r²SCAN+D3(BJ) gives HP1-SiS2 (uniaxial [010] strain of +1.6%) an atomic volume of 23 Å^3/atom. In experiments on unstrained SiS2 (I-42d), the volume is 21.34 Å³/atom (diffraction).